Calculations on CsK2OCl (P4/mbm) with HSE06 hybrid DFT yield an average volume per atom of 30 Å3/atom.
With r2SCAN meta-GGA, we obtain for Ag3RhPt5 (Fmm2) an average volume per atom of 16 Å3/atom.
With GGA-PBEsol, we obtain for Ba4In2O (I41/amd) an average volume per atom of 32 Å3/atom.
Calculations on Yb3AuIn3Ge2 (P-62m) with PET-OMat-S (machine-learned potential) yield an average volume per atom of 23 Å3/atom. Experiment gives it a volume of 22.77 Å³/atom (293 K, diffraction).
Calculations on In2AlPAs2 (I-4m2) with HSE06 hybrid DFT yield an average volume per atom of 26 Å3/atom.
Calculations on AgZnGaSe3 (P1) with r2SCAN meta-GGA yield an average volume per atom of 24 Å3/atom.
With MACE-MPA-0 (machine-learned potential), we obtain for CsNaMgO2 (C2/c) an average volume per atom of 17 Å3/atom.
With DFT-LDA, we obtain for NaGaSe2 (I-42d) an average volume per atom of 25 Å3/atom.
Calculations on NiTl6 (P4/mmm) with HSE06 hybrid DFT yield an average volume per atom of 27 Å3/atom.
Calculations on Zr2CuGe4 (Cmcm) with PET-OMat-S (machine-learned potential) yield an average volume per atom of 18 Å3/atom.
With PET-OMAD-S (machine-learned potential), we obtain for Ag7AuGe2Sb (Cm) an average volume per atom of 18 Å3/atom.
Calculations on V2Cu3Au (Pm) with PET-OMat-S (machine-learned potential) yield an average volume per atom of 13 Å3/atom.
With PET-OMat-S (machine-learned potential), we obtain for MgZr2Ir3 (P4/mmm) an average volume per atom of 17 Å3/atom.
Calculations on V3Si (Fm-3m) with MACE-MPA-0 (machine-learned potential) yield an average volume per atom of 13 Å3/atom. Measurements on V3Si (Pm-3n) find a volume of 13.24 Å³/atom (diffraction).
Calculations on CdTe (P4_2/mnm) with r2SCAN meta-GGA yield an average volume per atom of 37 Å3/atom. As measured, CdTe (F-43m) has a volume of 34.01 Å³/atom (diffraction).
With GGA-PBEsol, we obtain for TaMn4Cd (F-43m) an average volume per atom of 13 Å3/atom.
With HSE06 hybrid DFT, we obtain for Lu8O8H3F5 (R3m) an average volume per atom of 12 Å3/atom.
Calculations on Sc3Ru2Ga (P4/mmm) with HSE06 hybrid DFT yield an average volume per atom of 17 Å3/atom.
With PET-MAD-S 1.6 (machine-learned potential), we obtain for CsGaBr4 (Pnma) an average volume per atom of 39 Å3/atom.
With r2SCAN meta-GGA, we obtain for Hf2AuSi2 (P4/mbm) an average volume per atom of 17 Å3/atom.
With r2SCAN meta-GGA, we obtain for Ba2Cu3O5 (Cmmm) an average volume per atom of 15 Å3/atom.
With GGA-PBEsol, we obtain for Sc4AsP2Se (P4/mmm) an average volume per atom of 19 Å3/atom.
Calculations on TlAt (Fm-3m) with PBEsol+SOC yield an average volume per atom of 42 Å3/atom.
With r2SCAN+rVV10, we obtain for ZrSi2O6 (C2/c) an average volume per atom of 13 Å3/atom.